Computed values

Formula	Space group	Case	Method	Remark	Result	expt.
AgZnVO4	Cc	-	r2SCAN meta-GGA	-	magnetic moment per atom 0.0 μ_B/atom	-
NaBiAl2O6	R3	-	r2SCAN meta-GGA	-	magnetic moment per atom 0.0 μ_B/atom	-
V2BeB2	Immm	-	r2SCAN meta-GGA	-	crystallographic density D_x 5.06 g cm⁻³; formation energy with respect to competing phases 36 meV per atom; cohesive energy of the solid 5.81 eV per atom; N(E_F) 0.15 per eV per atom	-
Ac2BiO3Br3	C2/m	-	r2SCAN meta-GGA	-	formation energy from the elements -2.6 eV per atom	-
beryllium chloride (BeCl2)	P21/c	-	r2SCAN+rVV10	-	volume per atom 21 Å³ per atom	BeCl2 (Ibam): volume 22.58 Å³/atom (diffraction)
gallium(I) bromide (GaBr)	Cmcm	-	r2SCAN+rVV10	-	formation energy from the elements -0.5 eV per atom	-
Sc2Ir3Si2	Pbam	-	r2SCAN meta-GGA	-	formation energy from the elements -1.0 eV per atom	-
molybdenum mononitride (MoN)	P63/mmc	-	r2SCAN meta-GGA	-	bulk elastic modulus 370 GPa	MoN (δ, hexagonal): bulk modulus 345 GPa
NiOsO3(OH)	Cc	-	r2SCAN+U	-	formation energy from the elements -1.2 eV per atom	-
GdCrB4	Cmmm	-	r2SCAN meta-GGA	-	shear elastic modulus 206 GPa; Young modulus 459 GPa	-
MnPO3	P-31m	-	r2SCAN+U	-	computed energy gap 4.2 eV	-
Nb3SBr7	P3m1	-	DD-r2SCANH with spin-orbit coupling	-	DD-r2SCANH minimum direct gap minus fundamental gap 0.00 eV	-
Os3Al2	I4/mmm	-	r2SCAN meta-GGA	-	formation energy from the elements -0.3 eV per atom	-
Cs2Au2SnS4	Fddd	-	DFT (PBE)	-	crystallographic density D_x 5.03 g cm⁻³; formation energy with respect to competing phases -22 meV per atom; cohesive energy of the solid 3.28 eV per atom	-
manganese(II) fluoride (MnF2)	P-31m	-	r2SCAN+U+rVV10	-	formation energy from the elements -2.9 eV per atom	MnF2 (P42/mnm): formation enthalpy -190 kcal/mol (298 K)
chromium(III) oxide (Cr2O3)	Fddd	-	r2SCAN+U	-	maximum local magnetic moment 2.41 μB; magnetization 0.00 T; E(lowest non-FM order) − E(FM) -62 meV per magnetic atom	Cr2O3 (R-3c): ordered moment 2.8 μB (for Cr, 4.2 K)
SrAl2ThO6	P4/mmm	-	r2SCAN meta-GGA	-	formation energy from the elements -3.6 eV per atom	-
CaCoO(AsO4)	P-1	-	r2SCAN meta-GGA	-	maximum local magnetic moment 2.69 μB; magnetization 0.00 T; E(lowest non-FM order) − E(FM) -211 meV per magnetic atom	-
Na5AgAs2	Pmmn	-	r2SCAN meta-GGA	-	volume per atom 23 Å³ per atom	-
thallium indium disulfide (TlInS2)	R-3m	-	r2SCAN meta-GGA	-	volume per atom 24 Å³ per atom	volume 23.39 Å³/atom (diffraction)
Cs2HfZrTe6	Fm-3m	-	r2SCAN meta-GGA	-	formation energy from the elements -0.9 eV per atom	-
Cs2RhH5	P42nm	-	r2SCAN meta-GGA	-	magnetic moment per atom 0.0 μ_B/atom	-
RbRu2O5F	I41md	bands: r2scan	r2SCAN meta-GGA	-	bandwidth W of the frontier d manifold 2.88 eV; magnitude of the largest tight-binding hopping matrix element of the frontier d bands 0.441 eV; spread of the on-site energies of the frontier d orbitals 0.39 eV	-
Sn2SiO4	C2/c	-	r2SCAN+U	-	crystallographic density D_x 4.42 g cm⁻³; formation energy with respect to competing phases 72 meV per atom	-
RbLiHfF6	Cmcm	-	HSE06 hybrid DFT	-	computed energy gap 9.4 eV	-
aluminum tantalate (AlTaO4)	P2/c	-	r2SCAN meta-GGA	-	magnetic moment per atom 0.0 μ_B/atom	-
GdNi2As2	P4/nmm	-	r2SCAN meta-GGA	the magnetic order is undecided	magnetic moment per atom 0.0 μ_B/atom	-
PuNi2Ge2	I4/mmm	-	r2SCAN meta-GGA	-	magnetic moment per atom 0.0 μ_B/atom	-
NaBiPd2F8	I422	-	r2SCAN+rVV10	-	bulk elastic modulus 75 GPa	-
Tl2TiBr6	P21/c	-	HSE06 hybrid DFT	-	computed energy gap 2.3 eV	-
Ra2CaCl6	Fm-3m	-	HSE06 hybrid DFT	-	computed minimum direct band gap 5.61 eV	-
SrPtSi3	I4mm	-	r2SCAN meta-GGA	-	crystallographic density D_x 6.59 g cm⁻³; formation energy with respect to competing phases -22 meV per atom; cohesive energy of the solid 4.99 eV per atom; N(E_F) 0.30 per eV per atom	-